{"formula": "Mn₂Fe₂Pd₃", "sg": "Imm2, no. 44", "case": "sheared by +4.5% between the [100] and [010] axes", "xc": "DFT-r2SCAN", "remark": "doubtful: it relaxed to a cell whose proportions differ from the given one's by over 8%", "magnetic moment per atom [μB/atom]": 2.1}
{"formula": "ZrTeSe4", "sg": "C2/m", "xc": "MS2", "hole conductivity effective mass (directional harmonic mean) [m0]": 0.173}
{"formula": "Zr2TiPd2Si3", "sg": "Cmc21", "case": "on the lattice of Zr2TiCo2Si3", "xc": "r²SCAN+rVV10", "N(E) within ~0.4 eV of E_F [states/eV per atom]": 0.415}
{"formula": "TiV2AlC2", "sg": "P63/mmc", "xc": "DFT-HSE06", "min. optical phonon freq. at Γ (imag. as negative) [cm-1]": 90.85}
{"formula": "CaPdInGe", "sg": "R3m, no. 160", "xc": "DFT-PBEsol", "volume per atom [A^3/atom]": 23}
{"formula": "GaCoF6", "sg": "R-3", "xc": "CHGNet 0.3.0 (machine-learned potential)", "single-crystal elastic constant C44 [GPa]": 26.62, "Hill-averaged Poisson ratio": 0.284, "aggregate compressional wave velocity V_P [km s⁻¹]": 3.903, "isotropic aggregate V_S [km s⁻¹]": 2.143, "θ_D^el [K]": 307.0}
{"formula": "n = 2 Ruddlesden–Popper Sr₃Ti₂O₇", "case": "under biaxial strain of -4.5% in the (110) plane, other dimensions fixed", "xc": "DFT-PBEsol", "hole conductivity effective mass (directional harmonic mean) [m0]": 1.316, "strain energy per atom [meV atom⁻¹]": 69.39, "⟨σ_∥⟩ (tension positive) [GPa]": -21.25}
{"formula": "Rb₂SbSeCl₅", "sg": "I4mm, no. 107", "xc": "PET-MAD-S 1.6 (machine-learned potential)", "G_H [GPa]": 8.31, "Hill-averaged Young's modulus [GPa]": 20.84, "single-crystal elastic constant C11 [GPa]": 28.03, "single-crystal elastic constant C12 [GPa]": 4.52, "single-crystal elastic constant C13 [GPa]": 9.87, "single-crystal elastic constant C33 [GPa]": 22.58}
{"formula": "CoPt₃Cu₄", "sg": "C2/m, no. 12", "xc": "DFT-r2SCAN", "formation energy per atom [eV atom⁻¹]": -0.1}
{"formula": "zinc orthovanadate (Zn₃V₂O₈)", "sg": "R3̄m, no. 166", "case": "biaxially strained by -2% in the (0001) plane", "xc": "RS-DDH", "calculated direct gap E_g,dir [eV]": 5.172, "lab value": "unstrained Zn3V2O8 (Cmce): band gap = 2.96 eV (powder, UV-vis absorption edge with integrating sphere)"}
{"formula": "C5FeO5", "sg": "C2/c", "case": "-2.4% biaxial strain in the (100) plane", "xc": "r²SCAN+D3(BJ)", "volume per atom [A^3/atom]": 15, "lab value": "unstrained C5FeO5 (C2/c): volume = 16.01 Å³/atom (diffraction)"}
{"formula": "Pb2STe", "sg": "Amm2", "xc": "B3LYP", "calculated band gap E_g [eV]": 1.1}